Q: What does HSE06+D3(BJ) give for As$_4$Se$_3$ (R$\bar{3}$m)?
A: The calculated band gap is 0.00 eV.

Task: estimate the PBEsol result for KLiO (F$\bar{4}$3m) (in the unit cell of LiAgO).
Answer: calculated band gap 3.36 eV

Q: What does r2SCAN give for Cu$_2$GeHgSSeTe$_2$ (Cm) (+2.4% uniaxial deformation along [001], cell otherwise fixed)?
A: The calculated band gap is 0.00 eV.

Task: estimate the r2SCAN result for SSr$_2$Te (R$\bar{3}$m).
Answer: calculated band gap 2.07 eV

Task: estimate the LDA result for ClH (P6$_3$mc) (remark: doubtful: the pseudopotential, basis or grid may have caused an error).
Answer: calculated band gap 6.86 eV

Task: estimate the evGW0@r2SCAN result for Al$_4$As$_3$P (R3m) (at 6 gigapascals).
Answer: calculated band gap 1.93 eV

Task: estimate the r2SCAN result for AlPSi (P3m1) (uniaxially strained by -3% along [0001]).
Answer: calculated band gap 1.11 eV

Q: What does HSE06 give for NbZn2Ga (P4/mmm) (-1.5% uniaxial strain along [100])?
A: The calculated band gap is 0.00 eV.

Task: estimate the HSE06 result for Pb2SSe (C2/m).
Answer: calculated band gap 0.86 eV
Measurements on PbS0.5Se0.5 (alloy, Fm-3m) find a band gap of 0.33 eV (300 K).

Task: estimate the DD-RSH-CAM result for Hf$_2$La$_2$O$_7$ (Fd$\bar{3}$m) (in the unit cell of Lu$_2$Hf$_2$O$_7$).
Answer: calculated band gap 7.23 eV
Experiment gives Hf2La2O7 (pyrochlore, Fd-3m) an optical gap of 5.55 eV (film, indirect, annealed at 950 C, transmittance Tauc plot).

Task: estimate the PBEsol result for Na$_2$Rb$_2$SeTe (P4mm) (in the unit cell of K$_2$Na$_2$SeTe).
Answer: calculated band gap 1.99 eV

Q: What does HSE06 give for SSc$_2$Se$_3$Sn (Cm)?
A: The calculated band gap is 0.74 eV.

Q: What does HSE06 give for C$_3$GeSi$_4$ (P$\bar{4}$3m) (at 6 gigapascals)?
A: The calculated band gap is 0.00 eV.

Q: What does r2SCAN give for Ni$_6$Si$_4$Ti (P$\bar{6}$m2)?
A: The calculated band gap is 0.00 eV.

Task: estimate the HISS+SOC result for SnGe5Si2 (Cmm2).
Answer: calculated band gap 0.71 eV

Q: What does HSE06 give for CuGa$_3$In$_2$O$_6$ (C2/m) ((001) biaxial strain, ε = -1.5%)?
A: The calculated band gap is 0.00 eV.